First-principles data

[LDA] rhombohedral perovskite LaCuO3: mean atomic volume = 11.1 Å3/atom; vs observed: volume = 11.54 Å³/atom (diffraction)
[PBEsol] SiO2 (#5), -2.4% biaxial strain in the (010) plane: mean atomic volume = 14.7 Å3/atom; vs observed: unstrained SiO2 (P3221): volume = 12.56 Å³/atom (diffraction)
[MS-B86bl] CaMg3Rh4N4 (#121): mean atomic volume = 14.1 Å3/atom
[HSE12s] Ta3WMo2 (#123): mean atomic volume = 16.6 Å3/atom
[PBEsol] LiCa2AgI6 (#146): mean atomic volume = 34.4 Å3/atom
[SOGGA] MgVO3 (#63): mean atomic volume = 13.8 Å3/atom; vs observed: MgVO3 (Cmmm): volume = 13.88 Å³/atom (diffraction)
[LDA] ordered SnS0.5Se0.5 (#31): mean atomic volume = 24.4 Å3/atom
[PBEsol] orthorhombic InVO4, +0.8% uniaxial strain along [100]: mean atomic volume = 13.6 Å3/atom; vs observed: unstrained InVO4 (Cmcm): volume = 13.53 Å³/atom (diffraction)
[PBEsol] Sr2Pt2Ga (#12): mean atomic volume = 23.0 Å3/atom
[r²SCAN+D3(BJ)-ATM+SOC] Bi2SiO5 (#36), -1% uniaxial strain along [100]: mean atomic volume = 13.8 Å3/atom
[MACE-MPA-0 (machine-learned potential)] PbSn4SeTe4 (#107), +2% biaxial strain in the (100) plane: mean atomic volume = 33.2 Å3/atom
[HSE06] Sc2AlF9 (#164), -0.8% biaxial strain in the (0001) plane: mean atomic volume = 14.7 Å3/atom
[PET-OMat-S (machine-learned potential)] Pb2SnS2Se (#156): mean atomic volume = 27.4 Å3/atom
[r2SCAN] Zn3STe2 (#186): mean atomic volume = 25.5 Å3/atom
[HSE12s] MgRh5 (R32), -2.4% biaxial strain in the (0001) plane: mean atomic volume = 13.3 Å3/atom
[PBEsol] MnFe2Ga3 (#65): mean atomic volume = 14.5 Å3/atom